orthorhombic Nb5B3C (No. 63)
functional: r2SCAN meta-GGA
E_f: -0.66 eV/atom

tetragonal Ba2WO5 (No. 99)
functional: r2SCAN meta-GGA
E_f: -2.86 eV/atom

NaYHgS3 (P21/m)
functional: r²SCAN+rVV10
E_f: -1.46 eV/atom

cubic AgAl (No. 198)
functional: r2SCAN meta-GGA
E_f: 0.02 eV/atom

tetragonal KSrBiIBr (No. 129)
functional: r²SCAN+rVV10
E_f: -1.58 eV/atom

hexagonal KCd2 (No. 194)
functional: r2SCAN meta-GGA
E_f: -0.10 eV/atom

CsPS2F2 (Amm2)
functional: r²SCAN+rVV10
E_f: -1.83 eV/atom

La3RhIn5 (P-62m)
functional: DFT (PBEsol)
E_f: -0.61 eV/atom

monoclinic Ba2Pb(BO3)2 (No. 12)
functional: r2SCAN meta-GGA
E_f: -2.63 eV/atom

orthorhombic CaNiSi (No. 62), NSP calculation
functional: r²SCAN+rVV10
E_f: -0.56 eV/atom

rhombohedral Zr5Sn2N3 (No. 166)
functional: r²SCAN+rVV10
E_f: -1.43 eV/atom

cubic RhSb3 (No. 204)
functional: r2SCAN meta-GGA
E_f: -0.44 eV/atom
observed: formation enthalpy -135.2 kJ/mol, or -0.3503 eV/atom (powder, high-temperature direct synthesis calorimetry)

RbHf2N3 (I4/mmm)
functional: HSE06 hybrid DFT
E_f: -1.37 eV/atom

orthorhombic La3Po4 (No. 65)
functional: r2SCAN meta-GGA
E_f: -1.54 eV/atom

Li2In (Cmcm)
functional: r2SCAN meta-GGA
E_f: -0.36 eV/atom

hexagonal Y2ReRu3 (No. 194)
functional: r2SCAN meta-GGA
E_f: -0.30 eV/atom